Computed values

compound, space group, case, theory, remark, theoretical minimum direct band gap [eV], experimental value
MgZnO2, R-3m, -3% equibiaxial strain in (0001), GW (G0W0 from PBEsol), -, 5.219, "MgZnO2 (alloy, P63mc): band gap = 4.5 eV (film)"
Al2PAs, R3m, uniaxial [0001] strain of +1.5%, r2SCAN+D4, -, 2.592, -
Ge3Si, R3m, -1% biaxial strain in the (10-10) plane, HSE06 hybrid DFT, -, 0.864, -
ScGe2SbTe5, P3m1, under +3% shear between [1-100] and [0001], rVV10, -, 0.460, -
Rb3CsCl3I, Pm-3m, uniaxial [110] strain of +2%, HSE06@PBE, -, 5.356, -
HfZr3Se8, I-42m, -, GGA-PBEsol, -, 0.639, -
PZT 50/50, R3m, -, GGA-PBE, -, 2.803, -
rutile tin dioxide, -, -, HSEsol, -, 2.671, band gap = 3.5 eV (rutile)
MgCdSn2P4, I-4, -, r2SCAN meta-GGA, -, 1.360, -
B4N3P, Cm, -, PBE0@PBE, -, 3.721, -
SnSi4C5, P3m1, +3% uniaxial strain along [1-100], TPSS, -, 2.388, -
InGa3N4, P3m1, -, PBE0, -, 2.519, "In0.25Ga0.75N (alloy, wurtzite, P63mc): band gap = 2.71 eV (film, spectroscopic ellipsometry)"
lithium tetrachloroaluminate, -, "2D sheet, keeping the LiGaCl4 lattice", GGA-PBEsol, -, 4.556, -
ReO3-type tungsten trioxide, -, -, HSE06 hybrid DFT, -, 2.757, "WO3 (P21/c): smallest direct gap = 3.5 eV (direct optical gap, photoelectrochemical)"
GeSi4C5, P3m1, keeping the SnSi4C5 lattice, PBE0@PBE, -, 4.508, -
CIPSe, -, 2D sheet, r2SCAN meta-GGA, -, 0.890, -
hawleyite (cadmium sulfide), -, -, r2SCAN meta-GGA, -, 1.532, "band gap = 2.53 eV (zincblende, 0 K, direct)"
HfPtSi, F-43m, -, PBE0, -, 3.664, -
ZnGeO2, Cmc2_1, -, HSE06@PBE, -, 3.026, -
2H-copper scandium oxide, -, -, r2SCANh, -, 3.449, "CuScO2 (3-layer polytype, R-3m): optical gap = 3.88 eV (powder, UV-vis absorption spectra)"
KBe2BO3F2, R32, relaxed from C2, PBE0@PBE, -, 8.837, "optical gap = 9.7 eV (7 K, lowest)"
SbTaN2O, Fmmm, -, PBE0@PBE, "doubtful: the step to a band edge, which was taken from another method's bands, may not hold here", 1.437, -
CsLiSnN2, P-4m2, +1% biaxial (001) strain at constant perpendicular cell length, PBE0@PBE, -, 2.392, -
cubic perovskite barium zirconate, -, +1.6% biaxial (110) strain at constant perpendicular cell length, GW (G0W0 from LDA), -, 4.858, "unstrained BaZrO3 (cubic perovskite, Pm-3m): smallest direct gap = 4.89 eV (UV-visible transmittance)"